Simulation summary

GeBiSbS4 in No. 160; DFT-LDA; average volume per atom 22.1 Å3/atom
Co2NiAs in No. 82; DFT (PBE); average volume per atom 12.0 Å3/atom
GeSi3O8 in C2; SevenNet-0 (machine-learned potential); average volume per atom 15.4 Å3/atom
ZrTaCN in R3m; PET-OMAD-S (machine-learned potential); average volume per atom 11.4 Å3/atom
PtCu5 in No. 47; PET-OMat-S (machine-learned potential); average volume per atom 12.5 Å3/atom
Heusler MnNi2Ge; DFT-LDA; average volume per atom 11.3 Å3/atom
HfNbCN in P4/mmm, +1.5% biaxial strain in the (001) plane; DFT (PBE); average volume per atom 11.8 Å3/atom
K3In3Bi2 in P-6m2; r2SCAN meta-GGA (remark: doubtful: the k-mesh, or the interpolation on it, may be too coarse); average volume per atom 38.3 Å3/atom
KMgAs in No. 129, (100) plane strained biaxially by +3%; PW91; average volume per atom 29.0 Å3/atom
Sc2GaAlO6 in No. 187, (0001) plane strained biaxially by -2%; SevenNet-l3i5 (machine-learned potential); average volume per atom 10.7 Å3/atom
CaSO4 in F-43m, at 3 GPa; DFT (PBEsol); average volume per atom 23.9 Å3/atom; vs lab value: CaSO4 (Cmcm) at ambient pressure: volume = 12.72 Å³/atom (diffraction)
Ba2ZnBiSb in No. 46, (100) plane strained biaxially by -1.2%; DFT-LDA; average volume per atom 33.5 Å3/atom